DFT results

| Formula | Symmetry | Case | Theory | Remark | Result | lab value |
|---|---|---|---|---|---|---|
| BaO4SrTi | No. 107 | - | revPBE | doubtful | hole effective mass m_h* harmonically averaged over directions 1.817 m0 | - |
| GaInSe2 | No. 160 | Sb-for-Se substitution (Sb_Se) (next to 3 In), 7.14% Sb doping | PBE+D3(BJ) | - | cell parameter a 3.939 Å; unit-cell parameter c 23.96 Å; ⟨d_NN⟩ (dopant site, 3-fold coordination) 2.758 Å; volume change per atom 0.736 % | - |
| Sr2NiMoO6 | I4/m | In substituting for Ni, 1 in 4 | rev-vdW-DF2 | doubtful: it includes the strain energy of another functional's geometry | energy of substitution -0.81 eV | - |
| S3SeVW | No. 156 | Bi-for-vanadium substitution (Bi_V), 1 out of 4 | HSE03 | - | total magnetization of the cell 4.129 μB; maximum spin magnetic moment on a single atom 1.259 μB | - |
| c-Si | - | (001) slab, 16.3-Å-thick slab passivated with hydrogen | DFT-PBE | - | ionization potential (IP) 4.88 eV | - |
| HfN3TiZr | No. 156 | W-for-Ti substitution (W_Ti), 1 out of 4 | DFT-PBE | - | D(E) averaged from about 0.4 eV below to about 0.4 eV above E_F 0.354 states/eV per atom | - |
| As2GaIn | No. 156 | - | PET-OMat-S (machine-learned potential) | - | E_form -0.25 eV per atom | - |
| ClKO4 | No. 62 | (001) slab, thickness t = 11.2 Å | PBE+D3 | - | EA 1.92 eV | - |
| Si4TiZr | No. 22 | (110) slab, thickness t = 8.5 Å | DFT-PBEsol | - | D(E) averaged from about 0.2 eV below to about 0.2 eV above E_F 0.610 states/eV per atom | - |
| rock-salt SrTe | Fm-3m | - | HSE06@PBE | - | computed largest energy gap near the Fermi level 2.513 eV; computed highest occupied to lowest unoccupied eigenvalue gap 2.513 eV | smallest direct gap 3.6 eV (optical spectroscopy) |
| F4Pb | No. 139 | 2D slab, 1 ML | r2SCAN+D3(BJ) | - | EA 7.73 eV | - |
| N6NbTa2V3 | No. 174 | - | PET-OMat-S (machine-learned potential) | - | E_form -1.08 eV per atom | - |
| As4S3Se3 | No. 8 | - | PBE+D3(BJ) | without LO-TO splitting | maximum zone-center phonon frequency (no LO-TO splitting) 324 cm⁻¹ | - |
| Ge3N8Si3 | No. 5 | - | MACE-MPA-0 (machine-learned potential) | - | V/N 10.7 A^3/atom | - |
| C2NbV | No. 166 | - | PET-MAD-S 1.6 (machine-learned potential) | - | V/N 10.2 A^3/atom | - |
| half-Heusler LuNiSb | F-43m | (110) surface, 6.6 Å film | hybrid DFT (HSE06) | doubtful: the step to a band edge, which was taken from another method's bands, may not hold here | computed E_g 0.00 eV | - |
| BiSbSe3 | No. 160 | - | PBE+D3(BJ) | - | E_form -0.33 eV per atom | - |
| Ni3RuSi8 | No. 221 | - | PET-OMat-S (machine-learned potential) | - | Voigt–Reuss–Hill shear modulus 42.28 GPa; Hill Young's modulus E_H 116.3 GPa; highest Gamma-point phonon wavenumber of the calculated cell 422.2 cm⁻¹; mixing enthalpy with respect to Fm-3m NiSi2 and Fm-3m RuSi2 -36.51 meV atom⁻¹; isotropic Poisson ratio (VRH) 0.376; isotropic aggregate V_P 6.484 km s⁻¹ | - |
| HfSe6TaZr | - | neutral missing Se atom (v_Se) (next to 1 Hf and 2 Zr) in a sheet, periodic cell with 27 atoms | DFT (r2SCAN) | - | D(E) averaged from about 0.4 eV below to about 0.4 eV above E_F 0.387 states/eV per atom | - |
| Bi4GeSnTe8 | No. 12 | 2D slab, 1 ML | rev-vdW-DF2 | - | cleaving energy 0.33 J/m2 | - |
| Sn2ZrGeSi4O16 | Fmmm | - | PBE0@PBE | - | computed E_g 5.05 eV | - |
| As2CaZn2 | No. 164 | - | DFT (r2SCAN) | - | cell parameter a 4.148 Å; unit-cell parameter c 6.994 Å | a = 4.162, c = 7.01 Å (CaAl2Si2 type, X-ray diffraction) |
| AlGa3P4 | P-43m | Fe substituting for Al, 1 in 4 | DFT-PBEsol | - | cell parameter a 5.429 Å; ⟨d_NN⟩ (dopant site, 4-fold coordination) 2.260 Å; volume change per atom -0.892 % | - |
| CrKP2S7 | No. 5 | - | DFT-PBE | - | maximum spin magnetic moment on a single atom 2.611 μB | - |
| N8Sc5Y3 | No. 25 | neutral missing N atom (v_N) (site 1 of 6), 32-atom cell, chemical potentials of the pure elements | DFT-PBEsol | - | formation enthalpy 3.30 eV | - |
| HgZnO2 | P3m1 | (11-20) surface, 6.7 Å film | DFT-PBEsol | - | ionization potential (IP) 6.23 eV | - |
| CN3Ta2W2 | No. 156 | - | DFT-PBE | - | D(E) averaged from about 0.2 eV below to about 0.2 eV above E_F 0.249 states/eV per atom | - |
| marcasite-type CoTe2 | - | (010) slab, thickness t = 6.3 Å | DFT-PBEsol | doubtful: it includes the strain energy of another functional's geometry | E_surf 0.67 J/m2 | - |
| Pb | - | (0001)-oriented film, around 12 angstroms thick, outermost lead swapped out for tin | DFT-PBEsol | - | work function Φ 4.19 eV | - |
| Al2BiO6Sc | No. 146 | - | DFT-PBEsol | - | K_0 169 GPa | - |
| MoPt2-type Pt2V | - | (001) slab, thickness t = 12.6 Å | DFT-PBE | - | work function Φ 5.21 eV | - |
| Pt | Fm-3m | - | SevenNet-0 (machine-learned potential) | - | V/N 15.8 A^3/atom | volume 15.08 Å³/atom (diffraction) |